DFT-r2SCAN predicts that the (01-15) surface of MnIr2Ga4 in R-3m has a work function of 4.66 eV.
DFT-HSE06 predicts that Ag2CdGeS4 in #31 has a computed least direct gap of 1.78 eV. Experimentally, Ag2CdGeS4 (Pna21) has a band gap of 2.32 eV (UV/vis/NIR diffuse reflectance).
revTPSS predicts that YNi2In in #51 has a volume of 17.2 Å³/atom.
DFT-r2SCAN gives BaZnOS in Cmcm a volume of 19.5 Å³/atom. In the lab, it shows a volume of 19.47 Å³/atom (240 K, diffraction).
r2SCAN+rVV10 predicts that InAl3Sb4 in #215 has a shear modulus of 29 GPa and a Young's modulus of 74 GPa.
derived from the RPA on the volume (on r2SCAN's orbitals) predicts that stannite Cu2CdSiTe4 has a density by the RPA of 5.80 g/cm³. In the lab, it shows a density of 5.86 g/cm³ (stannite, 300 K, X-ray).
r2SCAN+U gives Sr(VO)2(PO4)2 in Fdd2 a density of 3.96 g/cm³ and an energy above competing phases of -3 meV/atom.
DFT-r2SCAN predicts that PbMgGa2N4 in #121 has a density of 6.77 g/cm³, an energy above competing phases of 229 meV/atom and a cohesive energy of 3.96 eV/atom.